Q: What does r²SCAN+rVV10 give for monoclinic PdGeS3 (space group C2/m)?
A: The lattice constant a is 14.17 Å, the unit-cell parameter b is 3.462 Å, the lattice parameter c is 9.098 Å, the mass density is 4.282 g/cm3, the mean nearest-neighbour distance is 2.252 Å and the β angle of the conventional unit cell is 106.9 deg.
In experiments on it, a = 14.217, b = 3.453, c = 9.079 Å (cell quoted from ICSD entry 408505, on the paper's own axes). In experiments on PdGeS3 (monoclinic), the density is 4.298 g/cm³ (X-ray density).

Task: estimate the rev-vdW-DF2 result for trigonal WMoSSe2Te (space group P3m1).
Answer: lattice constant a 3.324 Å, lattice parameter c 26.32 Å, mass density 7.878 g/cm3 and mean nearest-neighbour distance 2.563 Å

Q: What does DFT (r2SCAN) give for Zr4Ir4Si3Ge (space group Pm) (-1.5% uniaxial strain along [100])?
A: The lattice constant a is 6.481 Å, the unit-cell parameter b is 3.999 Å, the lattice parameter c is 7.463 Å, the mass density is 11.08 g/cm3, the mean nearest-neighbour distance is 2.566 Å and the shortest Ge–neighbor distance in the first coordination shell is 2.524 Å.

Q: What does DFT (r2SCAN) give for orthorhombic WIr5 (space group Amm2) (-2.4% biaxial strain in the (100) plane)?
A: The lattice constant a is 4.472 Å, the unit-cell parameter b is 2.692 Å, the lattice parameter c is 14.01 Å, the mass density is 22.55 g/cm3, the mean nearest-neighbour distance is 2.679 Å and the shortest W–neighbor distance in the first coordination shell is 2.662 Å.

Q: What does DFT (r2SCAN) give for tetragonal GaSnBi (space group I4mm)?
A: The lattice constant a is 3.563 Å, the lattice parameter c is 12.19 Å, the mass density is 8.532 g/cm3, the mean nearest-neighbour distance is 3.059 Å, the shortest Bi–neighbor distance in the first coordination shell is 3.145 Å and the longest Bi bond length in the first coordination shell is 3.587 Å.

Q: What does DFT-PBEsol give for tetragonal Gd3S2F4 (space group I4/mmm)?
A: The lattice constant a is 3.869 Å, the lattice parameter c is 19.34 Å, the mass density is 7.017 g/cm3, the mean nearest-neighbour distance is 2.506 Å, the shortest Gd–neighbor distance in the first coordination shell is 2.336 Å and the longest Gd bond length in the first coordination shell is 2.801 Å.

Task: estimate the rVV10 result for VSn3S7Se (space group P3m1).
Answer: lattice constant a 3.687 Å, lattice parameter c 23.13 Å, mass density 4.333 g/cm3 and mean nearest-neighbour distance 2.583 Å

Task: estimate the r²SCAN+D3(BJ) result for triclinic C18H12Br4 (space group P-1) (at 8 GPa).
Answer: lattice constant a 6.149 Å, unit-cell parameter b 6.730 Å, lattice parameter c 8.449 Å, mass density 2.844 g/cm3, mean nearest-neighbour distance 1.225 Å and shortest C–neighbor distance in the first coordination shell 1.073 Å

Task: estimate the DFT (r2SCAN) result for triclinic V2WO8 (space group P1) (Cm order with 50% unlike pairs).
Answer: lattice constant a 3.681 Å, unit-cell parameter b 3.907 Å, lattice parameter c 10.03 Å, mass density 4.844 g/cm3 and mean nearest-neighbour distance 1.723 Å

Task: estimate the HSE06+D3 result for trigonal In7GaSe4S4 (space group P3m1).
Answer: lattice constant a 3.911 Å, lattice parameter c 33.73 Å, mass density 4.896 g/cm3, mean nearest-neighbour distance 2.557 Å, shortest Se–neighbor distance in the first coordination shell 2.610 Å and longest Se bond length in the first coordination shell 2.613 Å

Q: What does DFT-PBEsol give for tetragonal HoSb2O4Cl (space group P4/mmm)?
A: The lattice constant a is 3.752 Å, the lattice parameter c is 8.617 Å, the mass density is 6.952 g/cm3 and the mean nearest-neighbour distance is 2.312 Å.

Task: estimate the r²SCAN+D3(BJ) result for monoclinic Po3AsP (space group P2/c).
Answer: lattice constant a 10.16 Å, unit-cell parameter b 8.205 Å, lattice parameter c 7.076 Å, mass density 8.254 g/cm3, mean nearest-neighbour distance 2.788 Å and β angle of the conventional unit cell 91.63 deg

Q: What does DFT (r2SCAN) give for orthorhombic Ti2Pd3NiGe3 (space group Amm2) (-1.5% biaxial strain in the (001) plane)?
A: The lattice constant a is 3.651 Å, the unit-cell parameter b is 11.12 Å, the lattice parameter c is 6.611 Å, the mass density is 8.557 g/cm3, the mean nearest-neighbour distance is 2.528 Å and the shortest Ge–neighbor distance in the first coordination shell is 2.449 Å.

Task: estimate the r²SCAN+rVV10 result for Ge2Ga2S5 (space group P-3m1).
Answer: lattice constant a 3.630 Å, lattice parameter c 14.97 Å, mass density 4.325 g/cm3, mean nearest-neighbour distance 2.502 Å, shortest S–neighbor distance in the first coordination shell 2.361 Å and longest S bond length in the first coordination shell 2.698 Å

Q: What does DFT (r2SCAN) give for orthorhombic Ti2Pt3Ni3 (space group Pmmm) (+0.5% uniaxial strain along [010])?
A: The lattice constant a is 3.710 Å, the unit-cell parameter b is 3.815 Å, the lattice parameter c is 7.551 Å, the mass density is 13.32 g/cm3, the mean nearest-neighbour distance is 2.615 Å and the shortest Pt–neighbor distance in the first coordination shell is 2.598 Å.

Q: What does DFT (r2SCAN) give for hexagonal IrCu7 (space group P-6m2)?
A: The lattice constant a is 4.085 Å, the lattice parameter c is 7.296 Å, the mass density is 10.03 g/cm3 and the mean nearest-neighbour distance is 2.368 Å.